{"formula": "C2O6SrZn", "sg": "No. 148", "case": "biaxial ε∥ = +1.5%, (10-10) plane", "xc": "HSE06 hybrid DFT", "calculated Eg [eV]": 6.0}
{"formula": "Na2O4SiSr", "sg": "No. 121", "xc": "HISS", "directional harmonic mean hole mass ⟨1/mh*⟩⁻¹ [m₀]": 3.397, "VRH shear modulus G [GPa]": 30.46, "Hill-averaged Young's modulus [GPa]": 81.29, "elastic modulus C11 [GPa]": 173.6, "elastic modulus C12 [GPa]": 8.02, "elastic modulus C13 [GPa]": 62.13}
{"formula": "BeHgMnTe3", "sg": "No. 44", "xc": "GGA-PBEsol", "remark": "not the ground state", "magnetic moment per atom [Bohr magnetons per atom]": 0.8}
{"formula": "HgMg3S4", "sg": "No. 215", "xc": "r2SCAN meta-GGA", "directional harmonic mean hole mass ⟨1/mh*⟩⁻¹ [m₀]": 0.584}
{"formula": "AcAs4K2LaLi4", "sg": "No. 12", "case": "biaxial ε∥ = +1%, (001) plane", "xc": "r2SCAN meta-GGA", "first-shell La bond distance (max.) [Å]": 3.414, "out-of-plane strain normal to (001) [%]": -0.460}
{"formula": "V2Zn3", "sg": "P-1", "xc": "optB88-vdW", "magnetic moment per atom [Bohr magnetons per atom]": 0.1}
{"formula": "O9Sr3Ti2Zr", "sg": "No. 164", "case": "biaxial ε∥ = -1.2%, (0001) plane", "xc": "r2SCAN meta-GGA", "lattice parameter a [Å]": 5.563, "c [Å]": 6.982, "density [g/cm^3]": 5.269, "⟨dNN⟩ [Å]": 2.112, "shortest bond length from Ti to its first coordination sphere [Å]": 1.930, "first-shell Ti bond distance (max.) [Å]": 1.963}
{"formula": "Br2ClNbO", "sg": "No. 5", "xc": "SevenNet-l3i5+D3(BJ) (machine-learned potential)", "ΔEf [eV/atom]": -1.6}
{"formula": "MnO4Pt", "sg": "No. 109", "xc": "MACE-MPA-0 (machine-learned potential)", "cell volume per atom [Å3/atom]": 11}
{"formula": "CuPtTi", "sg": "No. 129", "xc": "GGA-PBEsol", "D(E) averaged from about 0.2 eV below to about 0.2 eV above EF [states/eV per atom]": 0.413}
{"formula": "PbZn3Se3Te", "sg": "Pmm2", "xc": "DFT-LDA", "remark": "doubtful", "directional harmonic mean hole mass ⟨1/mh*⟩⁻¹ [m₀]": 0.243}
{"formula": "Pt2ScZn3", "sg": "No. 191", "case": "biaxial ε∥ = +1%, (0001) plane", "xc": "HISS", "D(E) averaged from about 0.2 eV below to about 0.2 eV above EF [states/eV per atom]": 0.481, "strain energy [meV atom⁻¹]": 1.823, "⟨σ∥⟩ (tension positive) [GPa]": 1.981}
{"formula": "Al3Bi4Ga2P", "sg": "No. 160", "case": "fixed Ga2Al3PSb4 cell", "xc": "HSE06 hybrid DFT", "calculated Eg [eV]": 0.0}
{"formula": "AlAsGaN", "sg": "No. 156", "xc": "GGA-PBEsol", "D(E) averaged from about 0.2 eV below to about 0.2 eV above EF [states/eV per atom]": 0.151, "average vF [10⁵ m/s]": 3.962, "VRH shear modulus G [GPa]": 35.55, "Hill-averaged Young's modulus [GPa]": 94.94, "elastic modulus C11 [GPa]": 127.4, "elastic modulus C12 [GPa]": 82.62}
{"formula": "HfRu2Ti", "sg": "No. 123", "xc": "r2SCAN meta-GGA", "basal-plane ρe-ph at 300 K [micro-ohm cm]": 6.031, "phonon-limited electrical resistivity ρc at 300 K [micro-ohm cm]": 5.887, "electron-phonon coupling constant λ": 0.130, "electron mean free path λ (300 K) [nm]": 38.09}
{"formula": "Co2RhTi3", "sg": "No. 123", "xc": "GGA-PBEsol", "magnetic moment per atom [Bohr magnetons per atom]": 0.2}
{"formula": "InOSr3", "sg": "No. 221", "xc": "LAK", "cell volume per atom [Å3/atom]": 29}
{"formula": "FeB-type HfSi", "sg": "Pnma", "case": "+1.5% biaxial strain in the (100) plane", "experimental value": "unstrained HfSi (Pnma): volume = 16.97 Å³/atom (diffraction)", "xc": "GGA-PBEsol", "cell volume per atom [Å3/atom]": 17}
{"formula": "Al2BaPtZn", "sg": "No. 107", "xc": "GGA-PBEsol", "D(E) averaged from about 0.2 eV below to about 0.2 eV above EF [states/eV per atom]": 0.668, "VRH shear modulus G [GPa]": 23.03, "Hill-averaged Young's modulus [GPa]": 62.02, "elastic modulus C11 [GPa]": 99.49, "elastic modulus C12 [GPa]": 43.92, "elastic modulus C13 [GPa]": 56.19}
{"formula": "Al2O8PTa", "sg": "No. 65", "xc": "SevenNet-l3i5 (machine-learned potential)", "cell volume per atom [Å3/atom]": 9}
{"formula": "1T-HfSe2", "sg": "P-3m1", "case": "at 3 GPa", "xc": "rev-vdW-DF2", "cell volume per atom [Å3/atom]": 23}
{"formula": "L10 FeNi", "sg": "No. 123", "case": "shear strain of +2.4% between the [001] and [100] directions", "xc": "HSE06 hybrid DFT", "remark": "doubtful: it relaxed to a cell whose proportions differ from the given one's by over 8%; without LO-TO splitting", "ω_max(Γ) [cm⁻¹]": 260}
{"formula": "Ti2GeSi", "sg": "Amm2", "xc": "HSE06 hybrid DFT", "calculated Eg [eV]": 0.0}
{"formula": "Nd2Ir3Pt", "sg": "R-3m", "xc": "GGA-PBEsol", "magnetic moment per atom [Bohr magnetons per atom]": 1.1}
{"formula": "YRhPt", "sg": "Imma", "case": "on the lattice of LaRhPt", "xc": "r2SCAN meta-GGA", "⟨dNN⟩ [Å]": 2.882, "mean distance d_avg of the 16 nearest atoms from the Y site [Å]": 3.241}
{"formula": "CdSeTe2Zn2", "sg": "No. 3", "case": "[010] axis strained uniaxially by -1.2%", "xc": "HSE06 hybrid DFT", "remark": "without LO-TO splitting", "ω_max(Γ) [cm⁻¹]": 198}
{"formula": "HfS10Ti4", "sg": "No. 12", "case": "biaxial ε∥ = +0.8%, (001) plane", "xc": "rVV10", "remark": "doubtful: the gap is so narrow that the bands may be crossed or inverted", "calculated Eg [eV]": 0.1}
{"formula": "CaPbSe2", "sg": "No. 166", "xc": "r2SCAN meta-GGA", "effective mass of electrons [m₀]": 0.24}
{"formula": "LaLuO3", "sg": "No. 187", "xc": "GGA-PBEsol", "incompressibility [GPa]": 110}
{"formula": "2H-CuO2Y", "case": "shear strain of +1.2% between the [11-20] and [1-100] directions", "experimental value": "unstrained CuO2Y (phase not stated): optical gap = 3.5 eV", "xc": "r2SCAN meta-GGA", "calculated Eg [eV]": 2.9}
{"formula": "In2NbRh4Ta3", "sg": "No. 38", "case": "biaxial ε∥ = +1.6%, (010) plane", "xc": "GGA-PBEsol", "cell volume per atom [Å3/atom]": 17}
{"formula": "BiTeYb2", "sg": "No. 166", "xc": "SevenNet-l3i5 (machine-learned potential)", "lowest zone-centre optic mode frequency (negative when imaginary) [cm⁻¹]": 52.16}